Simulation summary

rhombohedral lanthanum orthoferrite (R-3c), at 5 gigapascals by PBEsol+DMFT → calculated band gap E_g 2.44 eV
silver aluminum diselenide (AgAlSe2) (P42/m) by hybrid DFT (HSE06) (remark: without LO-TO splitting) → highest-frequency Γ mode without LO–TO splitting 440 1/cm
BSbO4 (F-43m) by MS0 → heat of formation -1.51 eV atom⁻¹
LaAuGa3 (I4mm), constrained to the LaNiGa3 lattice by hybrid DFT (HSE06) → calculated band gap E_g 0.00 eV
AuAs (P4/nmm) by rev-vdW-DF2 → atomic volume 19.6 Å3/atom
MgIrCuGa (F-43m) by MACE-MPA-0 (machine-learned potential) → atomic volume 14.4 Å3/atom
boron phosphate (BPO4) (F-43m) by DFT (PBEsol) → heat of formation -2.31 eV atom⁻¹
In3B2As5 (Imm2) by PET-OMat-S+D3(BJ) (machine-learned potential) → incompressibility 74 GPa
rhombohedral Sb2Te3 (R-3m), +2.4% shear strain between [11-20] and [0001] by HSE06+D3(BJ) → calculated minimum direct energy gap 0.166 eV, ΔE vs. the undeformed cell 2.327 meV atom⁻¹, σ_shear 0.894 GPa
Zr3Ru6Sn2Ge (Immm) by DFT (r2SCAN) → mean Ge–neighbor distance (8 nearest neighbors) 2.724 angstrom
KCaAs (P4/nmm) by SevenNet-l3i5 (machine-learned potential) → atomic volume 33.8 Å3/atom
HfWSi (Fmmm) by DFT-LDA → density of electronic states g(E) within roughly 0.2 eV on either side of the Fermi level 0.650 states/eV per atom
CdMg2Zn2S2Te3 (Cm) by DFT (r2SCAN) → heat of formation -0.88 eV atom⁻¹
Y2TiNbSi2 (P-4m2) by DFT (PBEsol) → incompressibility 102 GPa
AgGaC4P2N2 (Cmm2) by AM05 → reciprocal of the direction-averaged inverse hole effective mass 1.948 m₀
BaIn2O4 (Fd-3m), at 3 gigapascals by MACE-MPA-0 (machine-learned potential) → atomic volume 16.5 Å3/atom; vs measured: BaIn2O4 (P21/c) at ambient pressure: volume 14.68 Å³/atom (diffraction)
GeSb2Se2Te2 (R-3m) by DFT (r2SCAN) → length of lattice vector a 4.155 angstrom, unit-cell parameter c 38.39 angstrom, mass density 6.332 g/cm3, ⟨d_NN⟩ 2.906 angstrom, shortest Se nearest-neighbour distance 2.815 angstrom, distance from selenium to the furthest atom in its first coordination sphere 3.137 angstrom
Zr4Ta3TiGe4 (I-42m) by hybrid DFT (HSE06) → elastic modulus C33 326.2 GPa, elastic modulus C44 94.36 GPa, Poisson's ratio (Hill) 0.276, aggregate compressional wave velocity V_P 5.341 km s⁻¹, aggregate shear-wave velocity V_S 2.969 km s⁻¹, Debye temperature Θ_D from the average sound velocity 372.8 K
CaMgZn (I4mm) by DFT (r2SCAN) → phonon contribution to the basal-plane electrical resistivity at room temperature 16.16 uOhm cm, ρ_ph(300 K) along c 13.22 uOhm cm, dimensionless electron–phonon coupling λ_el-ph 0.418, 300 K electron mean free path 9.245 nm
Ga4NAs3 (Cm) by r²SCAN+D4 → heat of formation -0.32 eV atom⁻¹
TaNbNi (Fmmm) by DFT (PBEsol) → incompressibility 221 GPa
ScPt7 (Fm-3m) by DFT (PBEsol) → incompressibility 256 GPa
InGa4AsP4 (R3m) by hybrid DFT (HSE06) → heat of formation -0.45 eV atom⁻¹
hafnium germanate (HfGeO4) (C2/m) by r²SCAN+D3(BJ)-ATM (remark: doubtful: it includes the strain energy of another functional's geometry) → heat of formation -2.72 eV atom⁻¹